Calculated properties

formula; space group; system; measured; theory; remark; result
Ca₃LiSbO₆; R3̄c; substitutional Ge impurity at the Sb site (Ge_{Sb}), site fraction 1/4; -; v2-sregTM; -; "net spin moment of the cell 1 μB; largest spin moment on one atom 0.097 μB"
ordered Mg₀.₅Zn₀.₅Sc; P4mm; -; -; r²SCAN; -; density of states within about 0.4 eV of the Fermi level 0.888 states/eV per atom
Ba2Fe2OSe2F2; I4/mmm; (100) surface, 6.2 Å film; -; HSE06; -; calculated band gap 0.00 eV
Al₂Ga₆N₃As₅; P1; substitutional O impurity at the N site (O_{N}) (site 2 of 3), site fraction 1/6; -; r²SCAN; doubtful; substitution energy -2.06 eV
Al₆Co₅Fe; Cmmm; neutral Fe antisite on the Co site (Fe_{Co}) (site 2 of 3), 36-atom supercell; -; r²SCAN; -; density of states within about 0.4 eV of the Fermi level 0.370 states/eV per atom
In₂LaCsBr₆; R3; neutral Cs self-interstitial (Csᵢ), 30-atom supercell; -; HSE06; -; "calculated widest gap near the Fermi level 2.186 eV; calculated gap between filled and empty levels 0.941 eV; net spin moment of the cell 1 μB; largest spin moment on one atom 0.232 μB"
Au4GeBi2; P21/m; neutral Ge interstitial, 28-atom cell; -; HISS; -; density of states within about 0.4 eV of the Fermi level 0.304 states/eV per atom
W₃S₄Te₂; Cm; -; -; r2SCAN+D3(BJ); -; hole mass (harmonic mean over directions) 0.829 m_e
CoFe₅; P3̄m1; -; -; HSE12s; -; calculated band gap 0.00 eV
Rb2PdH4; I4/mmm; -; -; HISS; -; mean electron mass 0.87 electron masses
CuBS₂; I4̄2d; substitutional Ta impurity at the Cu site (Ta_{Cu}), site fraction 1/8; -; N12; doubtful: it includes the strain energy of another functional's geometry; substitution energy 3.96 eV
Cu₄NiCo; Cm; (010)-oriented surface, 6.1 Å thick; -; MACE-MPA-0 (machine-learned potential); -; surface energy 1.70 J/m²
PtMoTi₃; Cmcm; (001)-oriented surface, 8.8 Å thick; -; HSE06; -; calculated band gap 0.00 eV
LaHfAs2; R-3m; -; -; r²SCAN; -; "lattice constant a 4.036 Å; lattice constant c 20.29 Å; density 8.130 g/cm³; mean distance to the nearest neighbour 2.818 Å; shortest distance between two atoms 2.751 Å"
ZnNi₈Si₂; Immm; (010)-oriented surface, 9.3 Å thick; -; r²SCAN; -; density of states within about 0.2 eV of the Fermi level 0.915 states/eV per atom
Pb2HfTiO6; Cm; neutral Pb vacancy (site 1 of 2), 30-atom cell, from the pure elements; -; rSCAN; doubtful: it includes the strain energy of another functional's geometry; defect formation energy 5.19 eV
CdZn4Se2Te3; Cm; P substituting for Te (next to 3 Cd and 1 Zn), 1 in 9; -; r²SCAN; doubtful: the moment doesn't fit the electron count, so bands are partly filled on this k-mesh; "calculated widest gap near the Fermi level 0.735 eV; calculated gap between filled and empty levels 0.000 eV"
Pd4AgSn; C2/m; (100) surface, 8.4 Å film; -; r2SCAN+D3(BJ); -; calculated band gap 0.00 eV
NiPt₂Cs₂Se₄; Fmmm; (110)-oriented surface, 11.3 Å thick; -; HLE16; -; work function 4.69 eV
WNb₈; I4/mmm; (110)-oriented surface, 6.9 Å thick; -; PET-OMAD-S (machine-learned potential); -; surface energy 2.16 J/m²
AuZr₂C; Cmcm; (001)-oriented surface, 7.0 Å thick; -; GGA-PBEsol; -; work function 3.97 eV
BiAlPt₂Zr₂; I4̄2d; (110)-oriented surface, 8.9 Å thick; -; HSE06; doubtful: it includes the strain energy of another functional's geometry; surface energy 1.75 J/m²
HgBr2; P-3m1; sheet, 4 layers; bulk HgBr2 (Cmc21): optical gap = 3.6 eV (from a Tauc plot, at an unstated temperature, by diffuse reflectance); r2SCAN+D3(BJ); -; calculated smallest direct gap 2.103 eV
PtPdSb₂; P3̄m1; substitutional Si impurity at the Sb site (Si_{Sb}), site fraction 1/18; -; HSE06; -; density of states within about 0.4 eV of the Fermi level 0.350 states/eV per atom
W2TiMoS8; P3m1; V substituting for Mo, 1 in 4; -; r2SCAN+D3(BJ); -; "lattice constant a 3.206 Å; lattice constant c 24.41 Å; mean distance from the doped site to its 6 nearest neighbours 2.355 Å; change in volume per atom -0.398 %"
CrNi5; P4/mmm; (110) surface, 8.6 Å film; -; GGA-PBEsol; doubtful; work function 4.91 eV
BiAgBaS₃; P2₁/m; (001)-oriented surface, 8.8 Å thick; -; HSE06; -; ionization potential 5.90 eV
ordered Hg₀.₄Zn₀.₆Te; Cm; -; -; EV93; -; calculated smallest direct gap 0.717 eV
Pd3Ag2Sn; P2/m; Pt substituting for Pd (next to 6 Ag, 4 Pd and 2 Sn), 1 in 12; -; HSE06; -; density of states within about 0.4 eV of the Fermi level 0.257 states/eV per atom
Ti2V3Fe; R-3m; -; -; r²SCAN; -; density of states within about 0.4 eV of the Fermi level 1.009 states/eV per atom
TiNb₂HfO₈; Pm; neutral Nb vacancy (V_{Nb}) (site 1 of 2), 24-atom cell, chemical potentials of the pure elements; -; GGA-PBEsol; -; defect formation energy 6.31 eV
PbSnSb₂O₄Cl₂; Amm2; -; -; GGA-PBEsol; -; "hole mass (harmonic mean over directions) 1.039 m_e; shear modulus (Hill average) 27.22 GPa; Young's modulus (Hill average) 70.54 GPa; highest zone-centre vibration of the computed cell 554.0 cm⁻¹; Poisson's ratio (Hill average) 0.296; longitudinal speed of sound in a polycrystal 3.803 km/s"